tetragonal Eu(PF6)Cl [P4/nmm] by r2SCAN+U, with Eu²⁺ and U = 5 eV -> position of the lowest unoccupied 4f level (r2SCAN+U) 12.9 eV, top of the occupied 4f states (r2SCAN+U) 2.1 eV
laihunite (Fe3Si2O8) by r²SCAN -> atomic volume 10.9 Å3/atom
Na3AlH6 [Fm-3m] by r²SCAN -> atomic volume 11.3 Å3/atom; vs expt.: Na3AlH6 (P21/c): volume = 11.48 Å³/atom (diffraction)
LiRuSe2 [Cm], no spin by r²SCAN -> heat of formation -0.59 eV/atom